| crystal | symmetry | case | theory | atomic volume [Å^3/atom] | lab value |
|---|---|---|---|---|---|
| TiSe2 | P42/nmc | at 2 GPa | PBEsol | 20.2 | TiSe2 (P-3m1) at ambient pressure: volume = 21.60 Å³/atom (diffraction) |
| ZnLi₃ | I4/mmm | - | PBE | 16.5 | - |
| VHf₃Si₈ | C222 | - | PET-OMat-S (machine-learned potential) | 15.4 | - |
| Hf9V4Si | P63/mmc | - | PBE | 19.4 | - |
| ScBaBO₃F₂ | P-62c | - | SevenNet-0 (machine-learned potential) | 13.6 | - |
| Ga₂AlBN₄ | Cm | at 5 GPa | PBEsol | 9.5 | - |
| ordered W₀.₅Mo₀.₅O₂ | P-6m2 | - | PBE+D3(BJ) | 11.5 | - |
| Cr₃Mg₂O₈ | P6₃mc | - | PBE+U | 10.8 | - |